Simulation summary

[HSE06@PBE] ferroelectric LiNbO3 [R3c], at 1.5 GPa: calculated smallest direct gap = 5.526 eV; vs experiment: LiNbO3 (R3c) at ambient pressure: smallest direct gap 4.0 eV (single crystal, 298 K, direct transition)
[rigid-ion Morse (force field)] BaSrTi2O6 [Cm], +1% biaxial strain in the (001) plane (remark: doubtful): cell volume per atom = 13 Å³/atom
[r²SCAN] cubic Heusler Ni2MnGa: average DOS within approximately ±0.2 eV of the Fermi level = 0.701 states/eV per atom, Fermi velocity averaged over the Fermi surface = 4.152 10⁵ m/s, near-E_F spin polarization = -50.46 %, second-order elastic constant C11 = 118.9 GPa, second-order elastic constant C12 = 185.1 GPa, second-order elastic constant C44 = 121.1 GPa; vs experiment: C11 152 GPa (L2_1 austenite, single crystal, 300 K, near-stoichiometric, ultrasound), C12 92 GPa (L2_1 austenite, single crystal, 300 K, near-stoichiometric, ultrasound), C44 103 GPa (L2_1 austenite, single crystal, 300 K, near-stoichiometric, ultrasound)
[r²SCAN] TiMoN2 [P6_3/mmc]: average DOS within approximately ±0.2 eV of the Fermi level = 0.596 states/eV per atom, arithmetic mean of the Voigt and Reuss shear moduli = 213.9 GPa, Hill Young's modulus E_H = 526.0 GPa, second-order elastic constant C11 = 553.4 GPa, second-order elastic constant C12 = 192.2 GPa, second-order elastic constant C13 = 166.9 GPa
[GGA-PBEsol] gamma-TaNO (remark: doubtful): hole effective mass (harmonic mean over directions) = 1.067 m_e
[LDA] VO2 [Pmc2_1], +3% biaxial strain in the (001) plane (remark: not the ground state): net spin moment = 0.0 μB/atom
[PBEsol+D3(BJ)] Cd2HgTe3 [Imm2]: calculated band gap E_g = 0.2 eV
[Tersoff (force field)] SiGe [Imm2], -0.75% biaxial strain in the (100) plane: cell volume per atom = 21 Å³/atom
[GGA-PBEsol] Ag3Ga3Se2STe3, two-dimensional crystal (remark: doubtful): E_vac − E_F = 5.2 eV
[r2SCAN+SOC] TaNbC2 [P-6m2]: average DOS within approximately ±0.2 eV of the Fermi level = 0.777 states/eV per atom, Fermi velocity averaged over the Fermi surface = 3.400 10⁵ m/s
[PBE0@PBE] Sn2GeSi3N8 [Pm], -2% biaxial strain in the (010) plane: calculated band gap E_g = 4.1 eV
[GGA-PBEsol] HfFeNO [R3m]: density ρ = 10.15 g/cm^3, mean nearest-neighbour (NN) spacing = 2.114 Å, lattice parameter a = 3.181 Å, lattice constant c = 14.80 Å, average distance from the Fe site to its 3 nearest neighbors = 2.057 Å
[GGA-PBE] α-quartz SiO2 [P3121]: calculated band gap E_g = 5.8 eV; vs experiment: band gap 9.0 eV (quartz, approximate)
[GGA-PBE] SbGaPAs [Pmm2]: average DOS within approximately ±0.2 eV of the Fermi level = 0.395 states/eV per atom, Fermi velocity averaged over the Fermi surface = 5.198 10⁵ m/s
[WC] CaSn [Cmcm] (remark: doubtful): Fermi velocity averaged over the Fermi surface = 4.090 10⁵ m/s
[GGA-PBEsol] cubic V3Si, +0.5% biaxial strain in the (001) plane: E_strained − E_unstrained = 0.086 meV atom⁻¹, mean biaxial stress (tension positive) = 0.990 GPa
[PBE+D3(BJ)] InTe [P6_3/mmc], -3.6% biaxial strain in the (0001) plane: lattice parameter a = 4.155 Å, lattice constant c = 17.90 Å, density ρ = 6.018 g/cm^3, mean nearest-neighbour (NN) spacing = 2.800 Å, minimum first-shell distance around In = 2.774 Å, maximum distance from In to its first-shell neighbors = 2.825 Å; vs experiment: unstrained InTe (I4/mcm): density 6.29 g/cm³ (298 K)
[r2SCAN+rVV10] Pd3TeSe5 [P3m1] (remark: doubtful: it includes the strain energy of another functional's geometry): E_form = -0.3 eV/atom
[GGA-PBE] Ta9Co2S6 [P-62m], -0.75% biaxial strain in the (0001) plane: lattice strain perpendicular to the (0001) planes = 0.705 %
[GGA-PBEsol] sinoite (Si2N2O), at 4 GPa: cell volume per atom = 12 Å³/atom; vs experiment: Si2N2O (Cmc21) at ambient pressure: volume 11.81 Å³/atom (diffraction)
[MACE-MPA-0 (machine-learned potential)] B1 HfC, -1.5% biaxial strain in the (110) plane: lowest optical-branch frequency at the BZ center (negative for an imaginary mode) = 398.4 1/cm
[PET-OMAD-S (machine-learned potential)] SrTiSi2 [Pmc21]: B_0 = 61 GPa
[Stillinger-Weber (force field)] Zn2SeTe [P3m1], +1% biaxial strain in the (10-10) plane: cell volume per atom = 26 Å³/atom
[r²SCAN] KYSn2O6 [Amm2], at 2.5 GPa: electron effective mass m* = 0.26 m_e
[PBE+D3(BJ)] W3MoTe8 [Pm], at 0.5 GPa: cell volume per atom = 24 Å³/atom
[PBE+D3] NaSn2 [I4/mmm]: average DOS within approximately ±0.2 eV of the Fermi level = 0.464 states/eV per atom
[rev-vdW-DF2] Mn2P2S3Se3 [Cm], -1% biaxial strain in the (001) plane: lattice parameter a = 6.103 Å, unit cell dimension b = 10.58 Å, lattice constant c = 6.902 Å, density ρ = 3.940 g/cm^3, mean nearest-neighbour (NN) spacing = 2.197 Å, minimum first-shell distance around P = 2.045 Å
[GGA-PBEsol] YScAlN3 [Imm2], +3.6% biaxial strain in the (001) plane, other dimensions held: hole effective mass (harmonic mean over directions) = 0.434 m_e, E_strained − E_unstrained = 40.61 meV atom⁻¹, mean biaxial stress (tension positive) = 14.83 GPa
[rev-vdW-DF2] BaMnAsCl [Cm], +3.6% biaxial strain in the (001) plane: maximum distance from As to its first-shell neighbors = 2.689 Å, lattice strain perpendicular to the (001) planes = -3.046 %
[LDA] InS [P-6m2], +3% biaxial strain in the (0001) plane: lowest optical-branch frequency at the BZ center (negative for an imaginary mode) = 26.97 1/cm
[EAM (force field)] Pd2Ni5 [Immm]: lowest optical-branch frequency at the BZ center (negative for an imaginary mode) = 67.68 1/cm
[PBE+U] Ba3CoCrO6 [R-3c]: net spin moment = 0.3 μB/atom